Computed values

Sc2Ge2Te5 (P-3m1), under biaxial strain of -3% in the (0001) plane, other dimensions fixed
functional: rVV10
remark: doubtful
hole effective mass mh* harmonically averaged over directions: 0.684 m₀

dinickel orthosilicate (Fd-3m), (111) biaxial strain, ε = +2.4%
functional: GGA-PBEsol
volume per atom: 9.4 A^3/atom
measured: unstrained Ni2SiO4 (Fd-3m): volume 9.30 Å³/atom (293 K, diffraction)

GaAlNAs (P3m1), (0001) biaxial strain, ε = -0.8%
functional: LDA
computed energy gap: 0.00 eV

Nb4CN3 (Amm2), Amm2 order
functional: GGA-PBEsol
remark: doubtful: it includes the strain energy of another functional's geometry
total energy with respect to the Cmm2-ordered phase: -1.779 meV per atom